Computed values

orthorhombic CsH₂IS (Pmma) was studied in PET-OMat-S (machine-learned potential) (remark: doubtful: it relaxed to a cell whose proportions differ from the given one's by over 8%), where its volume per atom equals 38.5 Å³/atom.

Within DFT-PBEsol, tetragonal Hg₂Mg₃Se₅ (I4̄m2) is found to have a volume per atom of 27.2 Å³/atom.

trigonal Al₂Ba₂Se₅ (P3̄m1) was studied in vdW-DF3-opt1, where its volume per atom equals 30.1 Å³/atom.

monoclinic AlCu₂GaS₂Se₂ (C2) was studied in DFT-PBEsol, where its volume per atom equals 19.7 Å³/atom.

tetragonal Ag₂GeHgTe₄ (I4̄2m) (+1% equibiaxial strain in (100)) was studied in DFT-PBEsol, where its volume per atom equals 31.4 Å³/atom.

monoclinic PdPtSe₄ (C2/m) (+1.5% equibiaxial strain in (100)) was studied in r2SCAN+D3(BJ), where its volume per atom equals 20.3 Å³/atom.

tetragonal Ni₆TaTl (P4/mmm) was studied in DFT (LDA), where its volume per atom equals 12.1 Å³/atom.

Within DFT-r2SCAN, rhombohedral AlInS₃ (R3c) (-1.5% axial strain in the [0001] direction) is found to have a volume per atom of 19.4 Å³/atom.

Within DFT-PBEsol, hexagonal barium disilicide (P6/mmm) is found to have a volume per atom of 24.1 Å³/atom. Measurements on it find a volume of 26.87 Å³/atom (diffraction).

orthorhombic AsGaInSb (Pmm2) was studied in DFT-r2SCAN, where its volume per atom equals 28.7 Å³/atom.

Within DFT-HSE06, monoclinic Au₄HfMn (C2/m) is found to have a volume per atom of 17.9 Å³/atom.

Within DFT-PBEsol, orthorhombic As₂B₃InSb₂ (Amm2) (-4.5% equibiaxial strain in (001)) is found to have a volume per atom of 18.0 Å³/atom.

tetragonal Nb₂S (P4/nmm) (+1% axial strain in the [110] direction) was studied in r2SCAN+rVV10, where its volume per atom equals 17.2 Å³/atom.

Within r2SCAN+D3(BJ), BCl3 (P63/m) (at 4 GPa) is found to have a volume per atom of 20.0 Å³/atom. When BCl3 (P63/m) at ambient pressure is measured, the volume is 26.21 Å³/atom (diffraction).

Within DFT-r2SCAN, GaAsS4 (I-4) is found to have a volume per atom of 24.2 Å³/atom.

Within DFT-HSE06, tetragonal AlCuSe₄Sn (I4̄) is found to have a volume per atom of 25.4 Å³/atom.

Within PBEsol+D3(BJ), rhombohedral CsNa₃Rb₂Sb₂ (R3̄m) is found to have a volume per atom of 38.4 Å³/atom.

hexagonal BaHgO₂ (P6₃/mmc) was studied in r2SCAN+D3(BJ)-ATM, where its volume per atom equals 23.6 Å³/atom. When BaHgO2 (P6322) is measured, the volume is 20.59 Å³/atom (diffraction).

orthorhombic AsEu₂P₃Pd₄ (Amm2) was studied in HSEsol, where its volume per atom equals 17.2 Å³/atom.

Within HSE06+D3(BJ), trigonal Ga₂InSe₂Te (P3m1) (+1.2% equibiaxial strain in (0001)) is found to have a volume per atom of 27.2 Å³/atom.

Within DFT-r2SCAN, rhombohedral C₄Si₃Ti (R3m) (at 8 GPa) is found to have a volume per atom of 10.6 Å³/atom.

Zr2TiN3 (Immm) was studied in DFT-HSE06, where its volume per atom equals 11.1 Å³/atom.

SrLaAg2Ge2 (P-3m1) was studied in DFT-HSE06 (remark: doubtful: it relaxed to a cell whose proportions differ from the given one's by over 8%), where its volume per atom equals 24.9 Å³/atom.

Within DFT-HSE06, orthorhombic HgSeSn (Cmme) (at 4.5 GPa) is found to have a volume per atom of 24.6 Å³/atom.

tetragonal AgHfSn₂ (P4/mmm) was studied in DFT-r2SCAN, where its volume per atom equals 21.2 Å³/atom.

Within r2SCAN+D3(BJ)-ATM, FrRb2TaO4 (I-42m) (+2% biaxial strain in the (001) plane) is found to have a volume per atom of 24.0 Å³/atom.

Within DFT-r2SCAN, tetragonal GeSiSn₂ (I4̄2d) is found to have a volume per atom of 28.0 Å³/atom.

Within SevenNet-l3i5 (machine-learned potential), orthorhombic Au₅Pt (Cmmm) (-1.2% equibiaxial strain in (100)) is found to have a volume per atom of 17.6 Å³/atom.

Within DFT-PBEsol, tetragonal Au₂BaInSn (I4̄m2) is found to have a volume per atom of 25.5 Å³/atom.

Within DFT-PBEsol, tetragonal AuHfPt₂ (I4/mmm) is found to have a volume per atom of 16.4 Å³/atom.

cubic O₈Pb₆Si (F4̄3m) was studied in DFT-PBEsol, where its volume per atom equals 19.7 Å³/atom.

rhombohedral Cu₅In (R32) was studied in DFT-HSE06, where its volume per atom equals 13.6 Å³/atom.